Compound, Space group, Case, lab value, Theory, Remark, Result
geikielite (magnesium titanium trioxide), -, "(11-20) facet, 5.1 Å film", -, DFT-PBE, -, electron affinity (EA) 3.62 eV
IrCo5, Cmmm, "(010) surface, 21.0 Å film", -, DFT-PBEsol, -, net magnetization 1.37 μ_B/atom
hexagonal Co9IrRh2, P-62m, -, -, RPBE, -, electronic density of states near the Fermi level (within about 0.4 eV) 1.085 states/eV per atom; spin polarization near EF -35.06 %; maximum local spin moment 1.844 Bohr magnetons
AgCuNiSn, -, "(110)-oriented film, about 9 Å thick, with In for the outermost Sn", -, DFT-PBEsol, -, calculated electronic band gap 0.00 eV
monoclinic As4Mg2SiSn, C2, "neutral Si on the Sn site (Si_{Sn}), under -3% of biaxial strain in the (110) plane, 32-atom cell", -, mBJ, -, calculated largest eigenvalue gap in the neighborhood of the Fermi level 1.773 eV; calculated electronic gap between occupied and empty levels 1.773 eV
rhombohedral AlCdInO4, R3m, -, -, DFT-PBEsol, doubtful, ε∞ (isotropic average) 4.792; static refractive index n(0) averaged over directions 2.189
1T-nickel ditelluride(11-20) surface, P-3m1, 9.6 Å film, -, DFT-PBEsol, -, electronic density of states near the Fermi level (within about 0.2 eV) 0.575 states/eV per atom
trigonal C3Ta2Zr, P-3m1, "neutral Ta monovacancy (V_{Ta}), 24-atom cell", -, DFT (LDA), -, electronic density of states near the Fermi level (within about 0.4 eV) 0.264 states/eV per atom
monoclinic C3TaW2, Pm, -, -, DFT-PBEsol, -, electronic density of states near the Fermi level (within about 0.4 eV) 0.459 states/eV per atom
BiSbSeTe2, -, "neutral Te monovacancy (V_{Te}) (next to 1 Bi and 2 Sb) in a sheet, 20-atom cell, from the pure elements", -, DFT-PBEsol, -, E_f 1.43 eV
orthorhombic MoW(001) surface, Imma, 8.9 Å film, -, DFT-r2SCAN, -, average nearest-neighbour interatomic distance 2.668 angstrom; geometric slab thickness excluding atomic radii 6.619 angstrom; shortest interatomic distance 2.648 angstrom
tetragonal CoNiSi2Ti(100) surface, I-4m2, 7.1 Å film, -, SevenNet-0 (machine-learned potential), -, surface energy σ 1.75 J/m²
tetragonal Ca2N2Zn, I4/mmm, "neutral Zn monovacancy (V_{Zn}), 25-atom cell", "Ca2N2Zn (I4/mmm): optical gap = 1.6 eV (roughly, an indirect gap, at 300 K, by diffuse reflectance, on a polycrystal)", SCAN, "doubtful: the moment doesn't fit the electron count, so bands are partly filled on this k-mesh", calculated largest eigenvalue gap in the neighborhood of the Fermi level 0.524 eV; calculated electronic gap between occupied and empty levels 0.000 eV
rhombohedral Cl6CsInLiRb, R3m, -, -, DFT-r2SCAN, -, electron effective mass m* 0.82 mₑ
orthorhombic MoSi4W(010) surface, Cmmm, 11.8 Å film, -, DFT (LDA), -, calculated electronic band gap 0.00 eV
Cd2SO, P4/mmm, -, -, MACE-MPA-0 (machine-learned potential), -, V/N 17.0 Å^3/atom